Simulation summary

compound  symmetry  system  theory  result  experiment
ordered Mg0.75Hg0.25Te  P-43m, cubic  -  HSE06  net spin moment 0.00 μB per atom  -
Be1 Cd3 Te4  P-43m, cubic  -  r2SCAN+rVV10  phononic thermal conductivity κph parallel to the crystallographic a axis at 300 K from the BTE at the r2SCAN level 4.49 W/(m K); b-axis κl at T = 300 K obtained by solving the BTE with the r²SCAN functional 4.49 W/(m K); r2SCAN BTE lattice thermal conductivity along c at 300 K 4.49 W/(m K); Λ at κ_cum/κL = 0.5 (r2SCAN phonon BTE, 300 K) 68.8 nm; r2SCAN-BTE orientationally averaged lattice thermal conductivity at 300 K in the isotopically pure limit 4.58 W/(m K); four-phonon contribution to the total scattering rate of heat-carrying phonons at 300 K (BTE, r2SCAN) 21.6 %  -
MgAs2O6  P-31m  -  Meep, on r2SCAN with the gap of HSE06  flat-lens zone efficiency at λ = 365 nm 42.7 %  -
chalcopyrite copper gallium telluride  -  temperature: 600, bands: hse06, doping: 19  r2SCAN's bands fitted to HSE06's (with spin-orbit coupling)  bandgap of the input band structure (HSE06 with spin-orbit coupling, negative if the bands overlap) 1.18 eV  -
nickel germanate  Fd-3m, cubic  -  Boltzmann equation in the hybrid HSE06  wave-like tunneling fraction of κL at 300 K from the Boltzmann transport equation with HSE06 1.78 %; average phonon broadening relative to mode frequency at 300 K from the BTE with the HSE06 hybrid functional 1.07 %  -
CuScSeS  P3m1  -  r2SCAN  ΔEf -1.38 eV atom⁻¹  -
MgZn4O5  P3m1  -  r2SCAN  V/N 11.8 Å³/atom  -
Hf1 N6 Ti5  C2/m, monoclinic  -  r2SCAN  elastic shear modulus 188 GPa; elastic modulus (E) 462 GPa  -
Cu3 Nb2 O8  P-1, triclinic  -  HSE06  calculated band gap 3.31 eV  Cu3 Nb2 O8 (P-1): band gap 2.5 eV (film, 145 nm, 295 K, UV-vis absorption edge)
magnesium orthostannate  Cmc2_1, orthorhombic  -  r2SCAN0  calculated band gap 5.75 eV  -
Al1 Mo1 Zr1  Cmcm, orthorhombic  -  r2SCAN  calculated band gap 0.00 eV  -
Cu2 Fe5 Li5 O12  C2, monoclinic  -  r2SCAN+U  ρ 4.74 g/cc; signed distance to the hull of all other phases (positive above) 36 meV/atom  -